Simulation summary

According to BEEF-vdW, CoLaPdSb2 in Cmme, no. 67 has a density of states within about 0.4 eV of the Fermi level of 0.539 states/eV per atom.
According to optB86b-vdW, the point defect O_i⁰ in AgCo4Ta in F-43m, no. 216 (supercell size: 24 atoms) has a density of states within about 0.4 eV of the Fermi level of 1.276 states/eV per atom, a spin polarisation near the Fermi level of -37.95 %, a net spin moment of the cell of 10.66 μB and a largest spin moment on one atom of 0.925 μB.
At the r2SCAN meta-GGA level, the point defect Te_I in a sheet of AcFI2 (substituted fraction x = 1/18) shows a lattice constant a of 4.444 Å, a height between the outermost atoms of 4.676 Å, a mean distance from the doped site to its 6 nearest neighbours of 3.497 Å and a change in area per atom of -0.362 %.
According to HSE06 hybrid DFT, AuGa in Pnma has a computed band gap of 0.00 eV. Measurements on AuGa (Pnma) find a band gap of 0 eV (a metal, no gap).
At the BEEF-vdW level, HfSc8Ge3N3 in Cm (far pair) shows a density of states within about 0.4 eV of the Fermi level of 0.667 states/eV per atom.
According to HSE06 hybrid DFT, the (10-10) surface of Mg3Y3RhPd2 in P-62m (6.3 Å film) (remark: doubtful: it includes the strain energy of another functional's geometry) has a surface energy of 1.15 J/m².
According to PET-OMat-S (machine-learned potential), the point defect Sb_Te in a sheet of S4TeZr (substituted fraction x = 1/6) has a substitution energy of -0.67 eV.
At the optB88-vdW level, the Bi2Mg6Rh (10-10) surface in P-62m, no. 189 (14.0 Å slab) shows a work function of 3.55 eV.
At the EAM (force field) level, the Ag3Cu4 (11-20) surface in R-3m, no. 166 (6.8 Å slab) shows a surface energy of 1.08 J/m².
According to r2SCAN meta-GGA, the Co2Mn3 (100) surface in C2/m, no. 12 (8.2 Å slab) (remark: doubtful) has a density of states within about 0.2 eV of the Fermi level of 1.459 states/eV per atom.
At the rev-vdW-DF2 level, AlCdSSb in R3m, no. 160 shows a computed band gap of 0.17 eV.
At the PET-OMAD-S (machine-learned potential) level, BaLa3 in R-3m, no. 166 shows an elastic constant C44 of 2.95 GPa, a Poisson's ratio (Hill average) of 0.398, a longitudinal speed of sound in a polycrystal of 1.942 km/s, a transverse speed of sound in a polycrystal of 0.799 km/s and an elastic Debye temperature of 79.98 K.
According to PET-OMAD-S (machine-learned potential), the BiCaLi (001) surface in Pnma, no. 62 (12.6 Å slab) has a surface energy of 0.67 J/m².
According to optB88-vdW, BGe3Nb5 in P63/mcm, no. 193 has a density of states within about 0.4 eV of the Fermi level of 0.505 states/eV per atom.
At the mBEEF level, the Au3Zr (100) surface in Pmmn, no. 59 (7.2 Å slab) shows a work function of 4.64 eV.
According to r2SCAN+rVV10, the (100) surface of Ti2Co2Cu in P4/mbm (10.0 Å film) (remark: doubtful: it includes the strain energy of another functional's geometry) has a surface energy of 2.64 J/m².